Simulation summary

According to r²SCAN, LiBS2 [P3m1] has a hole conductivity effective mass (directional harmonic mean) of 0.902 m_0.

In the lab, Li2GeO3 (Cmc21) shows a volume of 10.66 Å³/atom (diffraction). At the MACE-MPA-0 (machine-learned potential) level, orthorhombic Li2GeO3 (lithium metagermanate) [Cmc21] shows an average volume per atom of 11 Å3/atom.

At the GGA-PBE level, HfIr3 [Pm-3m] shows an electronic DOS in a window of about ±0.2 eV centered on the Fermi energy of 0.722 states/eV per atom and a Fermi velocity averaged over the Fermi surface of 4.798 10⁵ m/s.

At the GGA-PBEsol level, HfSnO4 [P21/c] shows a crystal density of 8.085 g/cm^3, an avg. NN distance r_NN of 2.068 Å, a unit cell dimension a of 5.788 Å, a lattice parameter b of 4.797 Å, a unit-cell edge length c of 5.770 Å and a β (conventional cell) of 112.2 deg.